Computed values

formula	symmetry	theory	volume per atom [Å³ per atom]	expt.
rhombohedral Sc$_8$Ge$_3$Te$_4$S	R$\bar{3}$m, no. 166	DFT-r2SCAN	22.9	-
hexagonal rubidium cadmium oxide Rb$_6$CdO$_4$	P6$_3$mc, no. 186	DFT-r2SCAN	22.5	-
La4AgZn2Al	R-3m	DFT-r2SCAN	27.2	-
monoclinic lithium cerium protactinium selenide Li$_3$Ce$_2$PaSe$_6$	C2/m, no. 12	DFT-r2SCAN	25.1	-
triclinic europium molybdenum oxide Eu$_2$Mo$_4$O$_{15}$	P$\bar{1}$, no. 2	DFT-r2SCAN	15.4	volume 15.30 Å³/atom (296 K, diffraction)
Mg2Pd4InSn	R-3m	DFT-r2SCAN	16.6	-
orthorhombic thallium silver tin sulfide TlAgSnS$_3$	Pnma, no. 62	DFT-r2SCAN	23.9	-
monoclinic strontium thorium selenide SrTh$_2$Se$_5$	P2$_1$/c, no. 14	r²SCAN+rVV10	27.2	volume 26.64 Å³/atom (113 K, diffraction)
tetragonal YPd$_6$Zn intermetallic	P4/mmm, no. 123	DFT-r2SCAN	15.9	-
monoclinic C$_9$H$_4$MnN$_2$O$_4$	P2$_1$/c, no. 14	r²SCAN+rVV10	9.9	-
Tl2ThTe3	C2/m	r²SCAN+rVV10	36.9	-
Ca2IrCu3Sn4	P-4m2	DFT-r2SCAN	21.2	-
orthorhombic strontium magnesium molybdenum nitride Sr$_2$MgMoN$_4$	Pmmn, no. 59	DFT-r2SCAN	16.1	-
cubic Zr$_3$Cu$_2$Zn intermetallic	Fd$\bar{3}$m, no. 227	DFT-r2SCAN	17.4	-
monoclinic thallium lanthanum indium oxide TlLa$_2$InO$_6$	P2$_1$/c, no. 14	DFT-r2SCAN	14.6	-
monoclinic MnOF	C2, no. 5	r²SCAN+U	10.8	-